DFT results

| Compound | Symmetry | System | Functional | Result | measured |
|---|---|---|---|---|---|
| AuAl | No. 221 | - | DFT (r2SCAN) | volumetric mass density 11.54 g/cm³; average nearest-neighbor distance ⟨dNN⟩ 2.756 Å; cell parameter a 3.182 Å; minimum distance from Au to any other atom 2.756 Å | AuAl (monoclinic B31, P21/m): density 10.7 g/cm³ |
| MnBi2S4 | - | two-dimensional crystal | DFT (r2SCAN) | maximum local spin moment 4.301 Bohr magnetons | - |
| thallic oxide (Tl2O3) | No. 167 | - | DFT-PBE | formation enthalpy -0.64 eV atom⁻¹ | Tl2O3 (Ia-3): formation enthalpy -98 kcal/mol (298 K) |
| EuRh6Ge4 | No. 187 | - | PBE+U | total magnetic moment per atom 0.63 μ_B/atom | - |
| ZrSn3S8 | No. 12 | - | PBE+D3(BJ) | cell parameter a 23.89 Å; lattice parameter b 3.655 Å; c-axis lattice parameter 6.370 Å; volumetric mass density 4.341 g/cm³; average nearest-neighbor distance ⟨dNN⟩ 2.569 Å; β (conventional cell) 104.5 deg | - |
| LuIn3O6 | No. 146 | - | SevenNet-0+D3(BJ) (machine-learned potential) | bulk modulus B0 156 GPa | - |
| Sr2MgReO6 | No. 225 | pressure: 20 GPa | PET-OMat-S (machine-learned potential) | mean atomic volume 11.3 Å^3/atom | Sr2MgReO6 (I4/mmm) at ambient pressure: volume 12.30 Å³/atom (diffraction) |
| GaAlSeS | No. 156 | (0001) biaxial strain, ε = -1.2% | MACE-MPA-0+D3(BJ) (machine-learned potential) | mean atomic volume 22.9 Å^3/atom | - |
| HfSeS | P3m1 | - | vdW-DF2 | direction-averaged hole mass mh (harmonic mean) 0.348 m_e | - |
| CaTi4S8 | No. 166 | - | MACE-MPA-0 (machine-learned potential) | mean atomic volume 21.2 Å^3/atom | - |
| ordered CdSe0.5Te0.5 | No. 8 | - | DFT (r2SCAN) | mean atomic volume 31.9 Å^3/atom | - |
| sinoite (disilicon dinitride oxide) | - | +2% uniaxial strain parallel to [001] | DFT-PBEsol | direction-averaged hole mass mh (harmonic mean) 2.263 m_e; energy relative to the unstrained structure 4.306 meV atom⁻¹; uniaxial stress σ (positive in tension) 5.987 GPa | - |
| CdHgZnS3 | No. 44 | applied [001]–[100] shear of +6.75% | DFT-PBE | computed energy gap 0.53 eV | - |
| vacancy-ordered double perovskite potassium hexachlorotitanate | No. 225 | -1.6% uniaxial strain parallel to [110] | DFT-PBE | computed energy gap 2.05 eV | - |
| SnC9Si6 | No. 156 | - | DFT-PBE | formation enthalpy 0.46 eV atom⁻¹ | - |
| Mg6S4SeTe | P3m1 | - | DFT-PBEsol | θD^el 279.6 K | - |